- rock-salt LaSb, (001) biaxial strain, ε = +1%: r²SCAN (remark: without LO-TO splitting) ω_max(Γ) 121 cm⁻¹
- hexagonal CdIn₂SnO₆ (No. 187): SevenNet-l3i5 (machine-learned potential) (remark: without LO-TO splitting) ω_max(Γ) 640 cm⁻¹
- monoclinic ordered WSe₁.₂₅S₀.₇₅ (No. 8), (100) biaxial strain, ε = -3.6%: PBE+D3(BJ) a 26.07 angstrom, b 3.115 angstrom, length of lattice vector c 5.386 angstrom, crystallographic density Dx 9.496 g/cm^3, nearest-neighbor distance averaged over all atoms 2.439 angstrom, shortest center-to-vertex distance in the W coordination polyhedron 2.381 angstrom
- CuPt-ordered GaP₀.₅As₀.₅, +2.4% uniaxial deformation along [0001]: HSE calculated band gap Eg 1.4 eV; vs experiment: unstrained GaP0.5As0.5 (alloy, F-43m): band gap 2.0 eV (300 K)
- Li2IrCd (F-43m): GGA-PBEsol elastic modulus C44 52.42 GPa, ν_VRH 0.381
- Ba2SrHf3O9 (P4/mmm): r²SCAN (remark: doubtful: it includes the strain energy of another functional's geometry) formation energy from the elements -3.7 eV per atom
- cubic FeIr₃ (No. 221): optB88-vdW (remark: not the ground state) elastic modulus C44 187.1 GPa, largest local spin magnetic moment μ_spin 2.713 μ_B, ν_VRH 0.260, aggregate compressional wave velocity VP 5.059 km/s, transverse sound velocity vt of the polycrystalline aggregate 2.881 km/s, ΘD (elastic) 394.8 K
- monoclinic Au₃CuSn₄ (No. 12): GGA-PBE shortest center-to-vertex distance in the Cu coordination polyhedron 2.644 angstrom, longest Cu–X distance (X = first-shell neighbor) 2.863 angstrom